## CaYPt4Sn2 (P-6m2), Au incorporated on the Pt sublattice (next to 3 Ca, 4 Pt, 3 Sn and 1 Y), 1 in 16
r²SCAN+SOC results
D(E) averaged from about 0.4 eV below to about 0.4 eV above EF: 0.449 states/eV per atom

## Ca4Zn3In(100) slab (I4/mmm), 5.2 Å film
r²SCAN+D3(BJ)-ATM results
surface energy γ: 0.80 J/m^2

## Sc3AuAl2 (P4/mmm)
r2SCAN results
mean atomic volume: 19.3 Å^3/atom

## NbMo, (110) film, about 9 Å thick
HSE06 results
WF: 4.47 eV

## TiSn3S8 (P3m1)
LDA results
theoretical largest eigenvalue gap in the neighborhood of the Fermi level: 0.484 eV
theoretical occupied-unoccupied gap: 0.484 eV

## Cu2C3S3 (P-1), B substituting for C (site 3 of 3), 1 in 12
HSE06 results
substitutional energy: 0.11 eV

## VIrGa, (10-10) film, about 12 Å thick (on the ordered crystal's own axes), with In for the outermost Ga
r2SCAN results
WF: 4.49 eV

## AlB2P2As(100) slab (C2), 5.1 Å film
HSE12s+SOC results
theoretical minimum direct energy gap: 0.705 eV

## Ni2Ag2In5Bi (P3m1), Ga incorporated on the In sublattice (6-fold site), 1 in 15
PET-OMat-S (machine-learned potential) results
substitutional energy: -0.22 eV

## ZnTe (P6422), Ta incorporated on the Zn sublattice, 1 in 12
DD-r²SCANH results
theoretical largest eigenvalue gap in the neighborhood of the Fermi level: 0.709 eV
theoretical occupied-unoccupied gap: 0.709 eV
total magnetic moment per cell: 3 Bohr magnetons
largest single-site spin moment (m_max): 1.841 Bohr magnetons
measured: undoped ZnTe (F-43m): band gap 2.26 eV

## Sc3PdGaSn (I4/mmm)
PBEsol results
D(E) averaged from about 0.4 eV below to about 0.4 eV above EF: 0.802 states/eV per atom
Hill-averaged shear modulus GH: 33.35 GPa
polycrystalline Young's modulus (Hill): 88.62 GPa
highest Γ-point phonon frequency of the simulation cell: 255.6 1/cm
mixing energy relative to Sc3PdGa2 and Sc3PdSn2 in the P4/mmm structure: 22.08 meV/atom
Poisson's ratio (Hill): 0.329

## Hf3Zr3In (P63/m), neutral Hf on the In site, 28-atom cell, from the pure elements
PBEsol results
formation energy: 0.49 eV